At the HSE06 hybrid DFT level, the (110) face of wolframite-type MgMoO4 (10.9 Å thick) shows a calculated smallest direct gap of 4.291 eV. Experimentally, bulk MgMoO4 (C2/m) has a band gap of 4.97 eV (single crystal, optical absorption edge).
At the HSE06 hybrid DFT level, the (110) surface of Mg2ZnN2 (I4/mmm) (11.1 Å film) shows a calculated smallest direct gap of 1.916 eV.